crystal & symmetry & experiment & functional & result \\
\hline
HfTiCF2 & P3m1 & - & r²SCAN+rVV10 & photon-energy span of the hyperbolic band 1.67 eV; C* (CIE L*C*h) 20; L* 68; a* (redness/greenness) 11; CIE b* 16; minimum plasma energy over polarizations 0.29 eV \\
CuCdTeI & P3m1 & - & HSE06 & formation enthalpy -0.45 eV/atom \\
Ca3Mg4Si4 & Immm & - & PBEsol, harmonic & lowest Γ-point optical phonon frequency (PBEsol, negative if imaginary) 118 cm-1; highest Γ-point phonon frequency without LO-TO splitting (PBEsol) 339 cm-1; lowest phonon frequency at cell-doubling q-points (PBEsol, negative if imaginary) 70 cm-1; GGA-PBEsol frequency of the leading phonon instability (negative, 0 if absent) 0 cm-1; maximum phonon frequency (PBEsol) 352 cm-1; mean vibrational frequency calculated with the PBEsol functional 209 cm-1 \\
Zr3Sn & Pm-3m & - & r²SCAN, harmonic & lowest zone-center optical phonon frequency from r2SCAN (imaginary modes shown as negative) 147 cm-1; frequency of the top phonon branch at Γ at the r2SCAN level, ignoring LO-TO splitting 181 cm-1; lowest phonon frequency at cell-doubling wave vectors from r2SCAN (negative values denote imaginary modes) 54 cm-1; most negative vibrational frequency with the r2SCAN meta-GGA (0 if all frequencies are real) 0 cm-1; r²SCAN maximum phonon frequency ω_max 199 cm-1; centre of gravity of the r²SCAN vibrational density of states 129 cm-1 \\
cadmium metaarsenate (CdAs2O6) & P-31m & - & HSE06 & net magnetic moment μ 0.00 μB per atom \\
cadmium germanium nitride (CdGeN2) & I-42d & - & a calculation of effective masses (r²SCAN on HSE06's structure, without spin-orbit coupling) & average hole effective mass (r2SCAN) 1.27 m_0; electron density-of-states effective mass 0.15 m_0; m*_e along the lightest axis 0.14 m_0; m*_e along the heaviest axis 0.16 m_0; splitting between the lowest and next conduction bands at the conduction band minimum 2.46 eV; valence-band DOS effective mass 2.59 m_0 \\
SrGaH5 & R32 & - & r2SCAN & net magnetic moment μ 0.00 μB per atom \\
half-Heusler MgPtSn & - & - & r2SCAN & electrical resistivity of a square nanowire 8 nm wide at 300 K (r2SCAN) 18.5 uOhm cm \\
Zr3Cd2 & I4/mmm & - & r2SCAN & formation enthalpy -0.14 eV/atom \\
barium tetrafluorostannate (BaSnF4) & P4/nmm & - & r²SCAN+rVV10 & formation enthalpy -3.39 eV/atom \\
mercury(II) bromide iodide (HgIBr) & Pmmn & - & r²SCAN+D4 & electron density-of-states effective mass 0.24 m_0; minimum CB to CB+1 separation ΔE_min around the CBM 1.14 eV; m*_e along the lightest axis 0.21 m_0; m*_e along the heaviest axis 0.29 m_0; splitting between the lowest and next conduction bands at the conduction band minimum 1.32 eV; valence-band DOS effective mass 1.84 m_0 \\
NaSb3O4I2 & P1 & - & r2SCAN & formation enthalpy -1.26 eV/atom \\
Ba4H4ICl3 & P4mm & - & r²SCAN+rVV10, for one domain at 0 K & absolute c-axis piezoelectric strain coefficient d_33 13.9 pC/N \\
CuBS2 & I-42d & optical gap 3.61 eV (at an unstated temperature, by diffuse reflectance, on a powder) & HSE06 & calculated bandgap energy 2.74 eV \\
Sm2LuV3O12 & I41/a & - & r2SCAN & high-frequency relative permittivity 4.65; minimum optical vibrational frequency 57 cm-1; frequency of the highest optical mode at the Γ point (LO–TO splitting included) 918 cm-1; negative-permittivity bandwidth in the 770–1250 cm⁻¹ range 106 cm-1 \\
LiGa(CN2)2 & C222 & - & r2SCAN & static ε_r 5.9 \\